Simulation summary

DD-r2SCANH gives Na3BiO4 (I4/mmm) a calculated band gap of 2.78 eV. In the lab, Na3BiO4 (monoclinic, P2/c) shows a band gap of 2.61 eV (powder).
HSE06 hybrid DFT predicts that Pb2Sn4SSe5 (P1) (remark: doubtful: this method may have relaxed the cell to another structure than the given one) has a calculated widest gap near the Fermi level of 0.362 eV and a calculated gap between filled and empty levels of 0.362 eV.
PBEsol+DMFT gives a neutral yttrium vacancy in YCu6O8 (Fm-3m) (60-site supercell) a largest lasting moment of a d shell in the paramagnet of 0.559 μB and a largest instantaneous moment of a d shell of 0.905 μB.
DFT (PBEsol) predicts that a (010)-oriented film of FeCo5 (~10 Å thick) has a net magnetic moment of 1.81 μB per atom.
SevenNet-0 (machine-learned potential) gives a substitutional iron impurity at the copper site in GdAuCu4 (F-43m) (substituted fraction x = 1/16) a substitution energy of 0.80 eV.
HISS predicts that the (100) face of YCo2Si2 (I4/mmm) (film 11.5 angstroms in thickness) has a work function of 4.23 eV.
r2SCAN meta-GGA predicts that MgAg2SiS4 (I-42m) has a volume of 21.7 Å³ per atom.
MEAM (force field) gives the (110) face of Co4Pt (I4/m) (film 12.0 angstroms in thickness) a surface energy of 2.11 J/m².
r2SCAN meta-GGA predicts that the (010) surface of BaPdIn (C2/m) (9.5 Å film) has a mean distance to the nearest neighbour of 2.815 Å, a distance between the film's outermost nuclei of 7.230 Å and a shortest distance between two atoms of 2.637 Å.
PET-OMAD-S (machine-learned potential) gives Pd substituting for Au in BaMg2Au (R3m) (1 in 8) a substitution energy of 0.12 eV.
HSE12s gives the (001) surface of FeTeO3F (P21/c) (6.2 Å film) (remark: not the ground state) a net magnetic moment of 0.83 μB per atom.
r2SCAN+D3(BJ) predicts that Sc2PTe2 (R-3m) has a volume of 25.1 Å³ per atom.
TASK predicts that FeSi2 (P4/mmm) has a density of states within about 0.4 eV of the Fermi level of 0.353 states/eV per atom.
r2SCAN+D4 gives the (010) face of Ag2GaS3 (Cc) (film 17.9 angstroms in thickness) a work function of 6.18 eV.
BEEF-vdW predicts that the (010) face of WGeAs (C2/m) (film 9.8 angstroms in thickness) has a work function of 5.00 eV.
r2SCAN meta-GGA predicts that Ti substituting for Pd (site 2 of 2) in D022 NbPd3 (I4/mmm) (1 in 27) has a substitution energy of 0.75 eV.